{"formula": "AgPt5", "sg": "P4/mmm", "case": "on the lattice of AgAl5", "xc": "GGA-PBEsol", "resistivity times mean free path, ρλ (along c) [10⁻¹⁶ Ω m²]": 15.51}
{"formula": "CaYZn", "sg": "Cm", "xc": "SevenNet-0 (machine-learned potential)", "volume [Å³ per atom]": 28.1}
{"formula": "K2AuCuS2", "sg": "C2/m", "xc": "PET-OMat-S+D3(BJ) (machine-learned potential)", "volume [Å³ per atom]": 27.6}
{"formula": "AuCaSb", "sg": "P63mc, #186", "case": "+2.4% uniaxial strain parallel to [1-100]", "xc": "r²SCAN", "remark": "doubtful: two programs disagree under PBEsol", "longest distance from Au to its first shell of neighbours [Å]": 3.505}
{"formula": "Heusler Fe2MnSi", "xc": "v2-sregTM", "net moment [μB per atom]": 0.75, "lab value": "saturation moment per atom 0.55 μB (polycrystal, 3 K, vibrating sample magnetometry)"}
{"formula": "N6Nb3Ta2Ti", "sg": "P3m1, #156", "xc": "DFT-LDA", "density of states within about 0.4 eV of the Fermi level [states/eV per atom]": 0.313}
{"formula": "AgScPbO4", "sg": "I-4", "xc": "SevenNet-l3i5 (machine-learned potential)", "elastic constant C44 [GPa]": 14.14, "Poisson's ratio (Hill average)": 0.405}
{"formula": "A15 V3Sn", "sg": "Pm-3n", "xc": "r²SCAN", "lowest optical phonon at the zone centre (negative if imaginary) [cm⁻¹]": 95.06}
{"formula": "BaCoNiAs2", "sg": "I-4m2", "case": "on the lattice of BaCoNiP2", "xc": "PBEsol+DMFT", "largest lasting moment of a d shell in the paramagnet [μB]": 0.391, "largest instantaneous moment of a d shell [μB]": 1.461, "mass enhancement of the quasiparticles": 1.424}
{"formula": "CsI3Zn", "sg": "Cmc21, #36", "case": "under 3 GPa pressure", "xc": "r²SCAN", "remark": "without LO-TO splitting", "top optical phonon [cm⁻¹]": 209}
{"formula": "Cl4O4ScV3", "sg": "Fmm2, #42", "xc": "r²SCAN+D3(BJ)", "net moment [μB per atom]": 0.50}
{"formula": "Al4S4BrClI2", "sg": "P1", "xc": "rVV10", "energy of formation [eV per atom]": -1.24}
{"formula": "Hf3NbS8", "sg": "P-3m1, #164", "xc": "HSE", "computed band gap [eV]": 0.00}
{"formula": "Mg4CdSe5", "sg": "R3m", "xc": "DFT-LDA", "energy of formation [eV per atom]": -1.04}
{"formula": "Al2MnPd9", "sg": "P-3m1, #164", "xc": "BEEF-vdW", "remark": "doubtful: the cell and its end members may not have kept one structure", "energy of mixing from MnPd3 and AlPd3 in the Pm-3m structure [meV/atom]": -0.447}
{"formula": "Au2HgSe4Si", "sg": "I-42m, #121", "xc": "HSE", "volume [Å³ per atom]": 25.4}
{"formula": "Sc3Te2S2", "sg": "C2/m", "xc": "r²SCAN", "density of states within about 0.4 eV of the Fermi level [states/eV per atom]": 0.326, "shear modulus (Hill average) [GPa]": 37.32, "Young's modulus (Hill average) [GPa]": 92.84, "Poisson's ratio (Hill average)": 0.244, "longitudinal speed of sound in a polycrystal [km/s]": 4.937, "transverse speed of sound in a polycrystal [km/s]": 2.873}
{"formula": "TiMo", "sg": "Imma", "xc": "r²SCAN+SOC", "energy of formation [eV per atom]": -0.12}
{"formula": "InBiO4", "sg": "Cmmm", "xc": "DFT-LDA", "energy of formation [eV per atom]": -1.49}
{"formula": "AlCFe2La2Si", "sg": "Cm, #8", "xc": "DFT-LDA", "density of states within about 0.4 eV of the Fermi level [states/eV per atom]": 0.552}
{"formula": "CoMn", "sg": "Pm-3m, #221", "xc": "r²SCAN+SOC", "density of states within about 0.2 eV of the Fermi level [states/eV per atom]": 0.756, "largest spin moment on one atom [μB]": 3.095, "largest orbital moment on one atom, in size [μB]": 0.022}
{"formula": "Nb3Ta2W", "sg": "Cmmm, #65", "xc": "r²SCAN", "density [g/cm³]": 12.97, "mean distance to the nearest neighbour [Å]": 2.793, "lattice constant a [Å]": 4.689, "lattice constant b [Å]": 13.80, "lattice constant c [Å]": 3.262, "mean distance from Nb to its 8 nearest neighbours [Å]": 2.841}
{"formula": "ZnZr", "sg": "P-3m1", "xc": "TM", "volume [Å³ per atom]": 19.1, "lab value": "ZnZr (Pm-3m): volume 18.56 Å³/atom (diffraction)"}
{"formula": "NaNb3O10Sr2", "sg": "P4/mmm, #123", "xc": "r²SCAN", "remark": "without LO-TO splitting", "top optical phonon [cm⁻¹]": 944}